First-principles data

Ti3Co2Cu in P4/mmm was studied in DFT (LDA), where its computed band gap equals 0.00 eV.
Co2Ga2Se5 in P-3m1 was studied in v2-sregTM, where its net magnetic moment equals 0.22 μB/atom.
Measurements on NpRu2Si2 (I4/mmm) find an ordered moment of 1.5 μB (for Np). NpRu2Si2 in I4/mmm was studied in optB86b-vdW+SOC, where its density of states within about 0.2 eV of the Fermi level equals 1.496 states/eV per atom, its largest spin moment on one atom equals 2.870 μB and its largest orbital moment on one atom, in size equals 3.311 μB.
In3VO7 in R3m was studied in PET-MAD-S 1.6 (machine-learned potential) (remark: without LO-TO splitting), where its highest zone-center phonon frequency equals 926 cm-1.
CdBrI in P6_3mc (at 4 GPa) was studied in HSE06+BSE, where its refractive index at 589 nm with excitons equals 2.495.
Within OFR2, Sc3Sn in Pm-3m is found to have a density of states within about 0.2 eV of the Fermi level of 2.047 states/eV per atom and a mean Fermi velocity of 1.964 10⁵ m/s.
Within hybrid DFT (HSE06), Ir2PbB2 in I4/mmm (at the lattice parameters of Ir2GaB2) is found to have a density of states within about 0.2 eV of the Fermi level of 0.278 states/eV per atom.
Rb2PdS2 in Cmc21 was studied in PET-OMat-S (machine-learned potential), where its formation energy equals -0.88 eV/atom.
TaPt2S4Te2 in C2/m was studied in DFT (r2SCAN), where its lattice constant a equals 18.67 Å, its lattice constant b equals 3.620 Å, its lattice constant c equals 6.394 Å, its density equals 7.399 g/cm³, its mean distance to the nearest neighbour equals 2.481 Å and its β of the conventional cell equals 97.58 °.
La2MnPt3As4 in P-4m2 (no spin) was studied in DFT (r2SCAN), where its lattice constant a equals 4.349 Å, its lattice constant c equals 10.11 Å, its density equals 10.58 g/cm³ and its mean distance to the nearest neighbour equals 2.673 Å.
Hf3NbO8 in Cmmm (ε_[010] = +1.5%, uniaxial) was studied in optPBE-vdW, where its density of states within about 0.4 eV of the Fermi level equals 0.415 states/eV per atom.
CsCdCoH6 in P312 (at 12 GPa) was studied in hybrid DFT (HSE06), where its computed band gap equals 3.26 eV.
Within PET-OMat-S+D3(BJ) (machine-learned potential), In2Ga5Sb7 in R3m (remark: without LO-TO splitting) is found to have a highest zone-center phonon frequency of 220 cm-1.
Within PET-OMAD-S (machine-learned potential), AgZnAlSe3 in Cm (Cm-ordered, unlike-pair fraction 57%) is found to have a shear modulus (Hill average) of 20.32 GPa, a Young's modulus (Hill average) of 54.64 GPa, a highest zone-centre vibration of the computed cell of 369.9 cm⁻¹, an energy relative to the Cm order with 71% unlike pairs of 10.09 meV/atom, a Poisson's ratio (Hill average) of 0.344 and a longitudinal speed of sound in a polycrystal of 4.086 km/s.
Within HSE06+D3(BJ), Ce2GeCl2 in P-3m1 (at 6 GPa) is found to have a net magnetic moment of 0.40 μB/atom.
Within PET-OMat-S (machine-learned potential), Ba2CdGa7 in P-4m2 is found to have a volume of 24.0 Å³/atom.